crystal & space group & system & theory & volume [A^3/atom] & lab value \\
\hline
LiCaN & P4$_2$/mmc & - & r2SCAN & 15.4 & - \\
In$_2$Ga$_2$AsP$_2$Sb & P2 & pressure: 0.5 GPa & PBEsol+D3 & 25.1 & - \\
MgVRh2 & P4/mmm & - & TM & 14.2 & - \\
Ca6Ni3PdRh2 & Immm & - & r2SCAN+rVV10 & 19.6 & - \\
SrCaCd$_4$O$_6$ & C2 & - & HSE06 & 13.7 & - \\
ZnGa$_2$SiP$_4$ & I$\bar{4}$2m & - & PBEsol & 19.4 & - \\
Mg$_4$Cu$_4$AsP$_3$ & I4mm & - & PBEsol & 15.2 & - \\
CaGeO$_3$ & Cmcm & - & rigid-ion Morse (force field) & 10.5 & CaGeO3 (Pnma): volume = 10.32 Å³/atom (diffraction) \\